{"compound": "trigonal Mo2ZrN3", "space_group": "P-3m1, #164", "system": "-1% biaxial strain in the (0001) plane", "method": "PET-MAD-S 1.6 (machine-learned potential)", "V/N [Å³ per atom]": 10.5}
{"compound": "tetragonal SiZrO4", "space_group": "I-4m2, #119", "system": "-1.2% biaxial strain in the (001) plane", "lab value": "unstrained SiZrO4 (zircon, tetragonal, I41/amd): highest zone-centre phonon = 1008 cm⁻¹ (Raman spectroscopy)", "method": "SevenNet-l3i5 (machine-learned potential)", "remark": "without LO-TO splitting", "maximum zone-center phonon frequency (no LO-TO splitting) [cm^-1]": 779}
{"compound": "monoclinic Ga3Al4P2As5", "space_group": "Cm, #8", "system": "-1% biaxial strain in the (010) plane", "method": "HSE06@PBE", "calculated minimum direct band gap [eV]": 2.322}
{"compound": "β-quartz silica", "method": "DFT-PBE", "remark": "doubtful", "hole conductivity effective mass (directional harmonic mean) [m₀]": 3.014}
{"compound": "cubic Cs2RbAsBr6", "space_group": "Fm-3m, #225", "method": "DFT-PBEsol", "V/N [Å³ per atom]": 39.0}
{"compound": "fluorite-type CoSi2", "space_group": "Fm-3m", "system": "-0.75% biaxial strain in the (001) plane", "method": "DFT-PBE", "electronic density of states near the Fermi level (within about 0.2 eV) [states/eV per atom]": 0.348, "average vF [10⁵ m/s]": 7.362, "strain-induced change in total energy [meV/atom]": 0.827, "average in-plane stress (tensile positive) [GPa]": -1.373}
{"compound": "trigonal AlB2P3", "space_group": "P3m1, #156", "system": "+0.5% uniaxial strain along [0001]", "method": "GLLB-SC", "electron band mass [m₀]": 0.39}
{"compound": "NbC", "space_group": "P-6m2", "method": "PET-OMat-S (machine-learned potential)", "lowest zone-center optical phonon frequency (negative if imaginary) [cm^-1]": 397.9}
{"compound": "cubic hafnium disulfide (HfS2)", "space_group": "Fd-3m, #227", "system": "+2% biaxial strain in the (111) plane", "method": "DFT-PBE", "V/N [Å³ per atom]": 24.0}
{"compound": "SrCaNb2O6", "space_group": "P4/mmm", "method": "DFT-PBE", "lowest zone-center optical phonon frequency (negative if imaginary) [cm^-1]": -83.33}
{"compound": "hexagonal AgIn", "space_group": "P-6m2, #187", "system": "+2% uniaxial strain along [11-20]", "method": "PBE+D3(BJ)", "calculated Eg [eV]": 0.00}
{"compound": "hexagonal InBC", "space_group": "P-6m2, #187", "method": "rev-vdW-DF2", "average vF [10⁵ m/s]": 7.518}
{"compound": "tetragonal Pb2FeNbO6", "space_group": "P4/mmm, #123", "method": "SevenNet-l3i5 (machine-learned potential)", "V/N [Å³ per atom]": 13.3}
{"compound": "LT-TiPtGe", "system": "+1.6% biaxial strain in the (001) plane, other dimensions held", "method": "DFT-PBEsol", "remark": "without LO-TO splitting", "maximum zone-center phonon frequency (no LO-TO splitting) [cm^-1]": 235}
{"compound": "HfMoAs4", "space_group": "Cm", "method": "DFT-PBEsol", "a-axis length [angstrom]": 9.336, "lattice constant b [angstrom]": 3.356, "c lattice constant [angstrom]": 7.841, "volumetric mass density [g/cm³]": 8.876, "mean nearest-neighbor separation [angstrom]": 2.596, "cell angle beta (conventional cell) [degrees]": 119.0}
{"compound": "orthorhombic Fe3CoPt4Ag4", "space_group": "Pmm2, #25", "method": "EAM (force field)", "remark": "without LO-TO splitting", "maximum zone-center phonon frequency (no LO-TO splitting) [cm^-1]": 230}
{"compound": "trigonal TiMoSe4", "space_group": "P-3m1, #164", "method": "vdW-DF-C09", "electronic density of states near the Fermi level (within about 0.4 eV) [states/eV per atom]": 0.271}
{"compound": "NaC", "space_group": "I41/acd", "method": "MACE-MPA-0 (machine-learned potential)", "elastic modulus C44 [GPa]": 9.94, "isotropic Poisson ratio (VRH)": 0.372, "longitudinal wave speed cL in a polycrystal [km/s]": 6.564, "polycrystalline transverse sound velocity [km/s]": 2.962, "θD from the mean sound velocity [K]": 379.5}
{"compound": "In2Ga2P3Sb", "space_group": "Pm", "method": "DFT-PBEsol", "formation energy from the elements [eV per atom]": -0.20}
{"compound": "trigonal In2Al4NSb5", "space_group": "P3m1, #156", "system": "at 6 GPa", "method": "DFT-PBEsol", "a-axis length [angstrom]": 4.094, "c lattice constant [angstrom]": 20.71, "volumetric mass density [g/cm³]": 5.305, "mean nearest-neighbor separation [angstrom]": 2.448, "shortest Al–X distance (X in the first shell) [angstrom]": 1.835, "longest Al bond length in the first coordination shell [angstrom]": 2.607}
{"compound": "alpha-cobalt", "space_group": "P63/mmc, #194", "system": "+1.6% biaxial strain in the (0001) plane", "lab value": "unstrained Co (P63/mmc): volume = 11.07 Å³/atom (diffraction)", "method": "PW91", "V/N [Å³ per atom]": 11.0}
{"compound": "orthorhombic TiMo3Se8", "space_group": "Imm2, #44", "method": "r2SCAN+rVV10", "volumetric mass density [g/cm³]": 6.374, "mean nearest-neighbor separation [angstrom]": 2.532, "a-axis length [angstrom]": 3.341, "lattice constant b [angstrom]": 25.91, "c lattice constant [angstrom]": 5.823, "⟨dNN⟩ (Ti site, 6-fold coordination) [angstrom]": 2.551}
{"compound": "rhombohedral LaScAl2O6", "space_group": "R32, #155", "method": "DFT-PBE", "hole conductivity effective mass (directional harmonic mean) [m₀]": 1.017}
{"compound": "rhombohedral Ca6V3FeO12", "space_group": "R32, #155", "method": "DFT-r2SCAN", "maximum atom-resolved spin moment [Bohr magnetons]": 3.620}